Calculated properties

Pd2Ni2PtSi3 (Pm) by DFT-PBEsol => formation energy -0.43 eV atom⁻¹
Al2PAs (Cm) by DFT-PBEsol => unit cell dimension a 13.06 angstrom, lattice parameter b 3.943 angstrom, c 6.822 angstrom, mass density 3.070 g/cc, average nearest-neighbour interatomic distance 2.391 angstrom, β (conventional cell) 100.1 °
Al3GaN6Sc2 (P-1) by PET-OMAD-S (machine-learned potential) => Voigt–Reuss–Hill shear modulus 159.6 GPa, Hill Young's modulus E_H 385.9 GPa, highest phonon frequency at q = 0 for the cell used in the calculation 761.0 cm-1, relative energy vs. the C2/m ordering with 57% heteroatomic pairs -18.90 meV atom⁻¹, Poisson's ratio (Voigt–Reuss–Hill average) 0.209, longitudinal acoustic velocity (polycrystalline average) 9.601 km/s
NbW (Pm-3m) by DFT (LDA) => DOS near E_F (about ±0.2 eV) 0.530 states/eV per atom, average v_F 8.987 10⁵ m/s, unscreened plasma energy averaged over polarisation directions 8.601 eV, mean ρ_0 × λ over crystal directions 6.444 10⁻¹⁶ Ω m²
GaS, sheet by MACE-MPA-0 (machine-learned potential) => mean in-plane stiffness (2D Young's modulus) 81.11 N/m
Au2S (Pn-3m) by WC => atomic volume 24.2 Å³ per atom [experiment: volume = 21.09 Å³/atom (diffraction)]
AsIO2Th2 (P4mm) by DFT-PBEsol => elastic modulus C33 36.23 GPa, elastic modulus C44 45.20 GPa, Poisson's ratio (Voigt–Reuss–Hill average) 0.108, longitudinal acoustic velocity (polycrystalline average) 3.363 km/s, polycrystalline transverse sound velocity 2.228 km/s, Debye temperature from elastic constants 263.1 K
Pb5Ge3Si2 (Cm) by DFT-PBE => avg. NN distance at the Pb site (4 neighbors) 2.811 angstrom
BiLiO2 (P4mm) by GW (G0W0 from PBE) => theoretical band gap 2.16 eV
MgZnO2 (P3m1), -0.8% uniaxial strain along [11-20] by DFT-PBE => static dielectric constant 7.8
Zn5STe4 (R3m) by DFT-PBE => atomic volume 27.6 Å³ per atom
ZnSnSb2 (P-4m2) by r2SCAN+SOC => atomic volume 31.5 Å³ per atom